formula, space group, system, measured, theory, remark, result
PbSb₂Te₄, R3̄m, biaxially strained by +3% in the (0001) plane, -, r2SCAN+rVV10, -, theoretical smallest direct gap 0.284 eV
Y₂Se₂HI, Pmm2, -, -, r²SCAN, -, theoretical band gap 0.48 eV
NbSiC₂, P6₃mc, under an applied pressure of 10 GPa, -, GGA-PBE, -, density of states within about 0.2 eV of the Fermi level 0.411 states/eV per atom
SnSi₂Ge₃, P3m1, biaxially strained by +1% in the (0001) plane, -, GGA-PBE, -, density of states within about 0.2 eV of the Fermi level 0.042 states/eV per atom
diopside (calcium magnesium metasilicate), -, -, -, DFT-LDA, -, mean electron effective mass 0.45 m_e
NiRh₄Al₅ intermetallic, P4/m, -, -, GGA-PBEsol, -, density of states within about 0.2 eV of the Fermi level 0.405 states/eV per atom
AlB₃As₄, Pmm2, -, -, PBE+D3(BJ), -, density of states within about 0.2 eV of the Fermi level 0.053 states/eV per atom
CuAu-type In₀.₅Ga₀.₅P, -, biaxially strained by -1% in the (001) plane, -, PET-OMat-S (machine-learned potential), -, volume 23.3 Å³/atom
ordered Hg₀.₂₅Zn₀.₇₅Te, Cm, -, -, GGA-PBE, -, formation energy -0.28 eV/atom
SbB₂As₃, P6̄m2, -, -, DFT-LDA, -, volume 20.9 Å³/atom
In3Al2Sb5, C2, -, -, TPSS, -, theoretical smallest direct gap 0.519 eV
ordered GeS₀.₅Se₁.₅, C2, -, -, r²SCAN, -, mean electron effective mass 1.00 m_e
tungsten dioxide, P2₁/c, -, "formation enthalpy -589.5 kJ/mol, or -2.037 eV/atom (monoclinic, 298 K)", revPBE, doubtful: it includes the strain energy of another functional's geometry, formation energy -1.40 eV/atom
SnHfS₂Se₂, P3m1, -, -, r2SCAN+D3(BJ), -, lattice constant a 3.716 Å; lattice constant c 12.25 Å; density 5.887 g/cm³; mean distance to the nearest neighbour 2.604 Å; shortest distance from Hf to its first shell of neighbours 2.549 Å; longest distance from Hf to its first shell of neighbours 2.671 Å
PdNi₃ intermetallic, C2/m, "ε_[001] = +0.8%, uniaxial", "unstrained Ni0.75Pd0.25 (alloy, Fm-3m): saturation moment per atom 0.59 μB", revPBE, -, net magnetic moment 0.60 μB/atom
mercury cadmium sulfide (HgCd₂S₃), P6₃mc, -, -, PBE0@PBE, -, theoretical band gap 1.93 eV
ordered Ge₁.₅Si₁.₅N₄, Imm2, "ε_[100] = +1.5%, uniaxial", -, GGA-PBE, -, "hole mass (harmonic mean over directions) 0.764 m_e; energy relative to the unstrained cell 3.145 meV/atom; uniaxial stress, positive in tension 7.050 GPa"
MnLi₂OF₄, Cmc2₁, -, -, r²SCAN, -, largest spin moment on one atom 2.810 μB
gold bismuth telluride (AuBiTe₂), P3m1, -, -, r²SCAN, doubtful: it includes the strain energy of another functional's geometry, formation energy 0.04 eV/atom
tantalum niobium carbide (TaNb₂C₃), P6̄m2, "+2.4% equibiaxial strain in (0001), other strain components zero", -, GGA-PBEsol, -, mean distance to the nearest neighbour 2.179 Å; shortest distance from Nb to its first shell of neighbours 2.179 Å; longest distance from Nb to its first shell of neighbours 2.203 Å
In₂CTe, R3m, -, -, GGA-PBE, -, lattice constant a 4.013 Å; lattice constant c 22.11 Å; density 5.967 g/cm³; mean distance to the nearest neighbour 2.395 Å; shortest distance from In to its first shell of neighbours 2.201 Å; longest distance from In to its first shell of neighbours 2.342 Å
tantalum ruthenium nitride (TaRuN₂), P3̄m1, -, -, PET-OMat-S (machine-learned potential), without LO-TO splitting, highest zone-center phonon frequency 570 cm-1
cotunnite-type calcium hydride, -, "-2.4% equibiaxial strain in (010), other strain components zero", -, GGA-PBE, doubtful, hole mass (harmonic mean over directions) 2.582 m_e
ordered Hf₀.₅Ti₀.₅N, P4/mmm, keeping the HfZrN₂ lattice, -, WC, -, density of states within about 0.2 eV of the Fermi level 0.466 states/eV per atom; mean Fermi velocity 6.624 10⁵ m/s
ruthenium tantalum oxide (RuTa₃O₈), R3̄, -, -, AM05, -, theoretical band gap 0.00 eV
LAO, P3m1, -, LaAlO3 (Pm-3m): volume 11.11 Å³/atom (diffraction), r²SCAN, -, volume 13.5 Å³/atom
gold, I4/mmm, -, Au (Fm-3m): volume 16.96 Å³/atom (diffraction), r²SCAN, -, volume 17.7 Å³/atom
In₂NI, P6̄m2, -, -, vdW-DF, -, volume 32.8 Å³/atom
zirconium titanium cobalt antimonide (ZrTiCo₂Sb₂), P4̄m2, -, -, GGA-PBEsol, -, formation energy -0.75 eV/atom
gallium aluminum oxide (GaAlO₃), Cm, biaxially strained by +1.5% in the (100) plane, -, GGA-PBEsol, -, lattice constant a 11.89 Å; lattice constant b 3.028 Å; lattice constant c 5.808 Å; density 4.747 g/cm³; mean distance to the nearest neighbour 1.835 Å; shortest distance from O to its first shell of neighbours 1.788 Å
magnesium zinc oxide (MgZn₂O₃), P3̄m1, "+4.5% equibiaxial strain in (0001), other strain components zero", -, GGA-PBE, -, "energy relative to the unstrained cell 43.94 meV/atom; mean in-plane stress, positive in tension 14.07 GPa"
ordered W₀.₅Mo₀.₅Te₂, P6̄m2, -, -, rVV10, -, mean electron effective mass 0.50 m_e